{"compound": "Sr2TiRuO6", "space_group": "#123", "system": "+1.6% isotropic strain within the (001) plane", "method": "PET-OMat-S (machine-learned potential)", "volume [Å³/atom]": 12.6}
{"compound": "1T-HfS2", "space_group": "#164", "method": "rev-vdW-DF2", "density [g/cm³]": 6.115, "mean distance to the nearest neighbour [Å]": 2.543, "lattice constant a [Å]": 3.613, "lattice constant c [Å]": 5.827, "mean distance from the Hf site to its 6 nearest neighbours [Å]": 2.543, "experiment": "density = 6.03 g/cm³, a = 3.625, c = 5.846 Å (CdI2 type)"}
{"compound": "Ba2NiMoSe6", "space_group": "Fm-3m", "method": "PBE", "remark": "doubtful: it includes the strain energy of another functional's geometry", "energy of formation [eV/atom]": -0.85}
{"compound": "Ru5Pt", "space_group": "#187", "method": "MACE-MPA-0 (machine-learned potential)", "remark": "without LO-TO splitting", "top optical phonon [cm-1]": 221}
{"compound": "TiWN", "space_group": "#8", "method": "PBEsol", "volume [Å³/atom]": 11.9}
{"compound": "AuSbS2", "space_group": "#156", "method": "PW91", "volume [Å³/atom]": 26.8}
{"compound": "CoAu2Cu", "space_group": "#12", "system": "at a pressure of 6 GPa", "method": "PBEsol", "volume [Å³/atom]": 13.9}
{"compound": "Sc2ZnO4", "space_group": "#160", "method": "PBEsol", "mean electron mass [m_e]": 0.80}
{"compound": "Mg2SO", "space_group": "#123", "system": "-1% isotropic strain within the (001) plane", "method": "PBEsol", "lowest optical phonon at the zone centre (negative if imaginary) [cm⁻¹]": -207.0, "mean electronic relative permittivity": 4.567}
{"compound": "NbW3S8", "space_group": "Pmm2", "system": "+1.2% uniaxial strain along [001]", "method": "PBE", "computed band gap [eV]": 0.00}
{"compound": "Ge4SSe2Te", "space_group": "#6", "system": "-2.25% uniaxial strain parallel to [010]", "method": "LDA", "computed smallest direct gap [eV]": 0.688}
{"compound": "BaNi2As2", "space_group": "C2/m", "system": "+0.8% biaxial strain in the (001) plane", "method": "PET-OMat-S (machine-learned potential)", "energy relative to the unstrained cell [meV/atom]": 0.787, "mean in-plane stress, positive in tension [GPa]": 0.669}
{"compound": "TaNbC2", "space_group": "#187", "method": "PBE", "density [g/cm³]": 9.384, "mean distance to the nearest neighbour [Å]": 2.140, "lattice constant a [Å]": 3.706, "lattice constant c [Å]": 4.431, "mean distance from the C site to its 4 nearest neighbours [Å]": 2.159}
{"compound": "InN", "method": "mBJ", "computed band gap [eV]": 0.84, "experiment": "band gap = 0.7 eV (approximate)"}
{"compound": "CoCu3", "space_group": "#25", "method": "PBEsol", "bulk modulus [GPa]": 179}
{"compound": "HfTiNb2N4", "space_group": "#25", "method": "PBEsol", "density of states within about 0.2 eV of the Fermi level [states/eV per atom]": 0.437}
{"compound": "Mg2AgCd", "space_group": "#225", "system": "at a pressure of 4 GPa", "method": "PBEsol", "lattice constant a [Å]": 6.589, "density [g/cm³]": 6.244, "mean distance to the nearest neighbour [Å]": 2.853, "shortest distance from Cd to its first shell of neighbours [Å]": 2.853, "longest distance from Cd to its first shell of neighbours [Å]": 2.853, "change in volume [%]": -5.457}
{"compound": "VS2", "system": "ultrathin sheet, with the lattice vectors of TaS2", "method": "LDA", "net moment [μB/atom]": 0.15}
{"compound": "B2 NiAl", "system": "+2% [111] uniaxial strain, lateral dimensions fixed", "method": "PBEsol", "lowest optical phonon at the zone centre (negative if imaginary) [cm⁻¹]": 274.0}
{"compound": "InAl2As3", "space_group": "#156", "system": "with the lattice vectors of InAl2P3", "method": "PBE", "mean distance to the nearest neighbour [Å]": 2.414, "mean distance from the As site to its 4 nearest neighbours [Å]": 2.451}
{"compound": "ScInN2", "space_group": "R-3m", "method": "PBEsol", "hole mass (harmonic mean over directions) [m_e]": 0.398}
{"compound": "Cd2Zn3S4Se", "space_group": "#160", "system": "-3.6% isotropic strain within the (0001) plane", "method": "PBEsol", "mean electron mass [m_e]": 0.11}
{"compound": "SrCaTe2", "space_group": "P4/mmm", "method": "GW (G₀W₀@PBE)", "computed smallest direct gap [eV]": 2.932}
{"compound": "PdSe2", "space_group": "#205", "method": "SevenNet-0 (machine-learned potential)", "volume [Å³/atom]": 20.3, "experiment": "PdSe2 (Pbca): volume = 21.20 Å³/atom (diffraction)"}